Crystal & Space group & Case & Theory & Average volume per atom [Å³ per atom] & measured \\
\hline
monoclinic FeO & No. 3 & - & r2SCAN+U & 10 & FeO (R-3m): volume 10.04 Å³/atom (12 K, diffraction) \\
cubic Sr2ScPaO6 & No. 225 & non-spin-polarized & DFT-r2SCAN & 15 & - \\
trigonal Li3MgCd2P3 & No. 156 & - & DFT-r2SCAN & 19 & - \\
Rb2AgPS4 & P-1 & - & r2SCAN+rVV10 & 27 & - \\
Au4In2AlSn3 & P3m1 & - & DFT-r2SCAN & 23 & - \\
Zr4PtGa12 & Im-3m & - & DFT-r2SCAN & 17 & - \\
cubic AcP & No. 225 & - & DFT-PBE & 31 & - \\
rhombohedral TaVC2 & No. 166 & - & r2SCAN+rVV10 & 10 & - \\
tetragonal K2Li2TiSe4 & No. 121 & - & HSEsol & 32 & - \\
trigonal MgPd2Al2 & No. 164 & - & DFT-r2SCAN & 17 & - \\
monoclinic Pb2(SeO4)F2 & No. 15 & - & DFT-r2SCAN & 15 & - \\
orthorhombic YPtGe & No. 44 & - & DFT-PBEsol & 19 & - \\
trigonal CoO2 & No. 162 & - & r2SCAN+rVV10 & 8 & CoO2 (Cm): volume 10.12 Å³/atom (diffraction) \\
Mo4As2Se11 & P3 & - & r2SCAN+D4 & 25 & - \\
hexagonal Ra4BaO5 & No. 194 & - & DFT-r2SCAN & 23 & - \\
orthorhombic FePdCu & No. 44 & - & DFT-PBE & 13 & - \\
tetragonal Th2N2Te & No. 139 & - & DFT-PBE & 22 & volume 21.81 Å³/atom (diffraction) \\
Ti4Fe2SiP2 & Amm2 & - & DFT-PBE & 13 & - \\
cubic LiHfPdGa & No. 216 & - & DFT-HSE06 & 15 & - \\
antiperovskite Rb3AuO & No. 221 & - & DFT-PBE & 35 & volume 33.29 Å³/atom (diffraction) \\
orthorhombic AgMn2Se3 & No. 36 & - & r2SCAN+rVV10 & 25 & - \\
hexagonal CsCoCl3 & No. 194 & - & DFT-PBE & 28 & volume 27.09 Å³/atom (diffraction) \\
AlGe2O5(OH) & Pnma & - & DFT-r2SCAN & 9 & - \\
α-PbO2-type SnO2 & Pbcn & - & r2SCAN+rVV10 & 12 & SnO2 (P42/mnm): volume 11.92 Å³/atom (diffraction) \\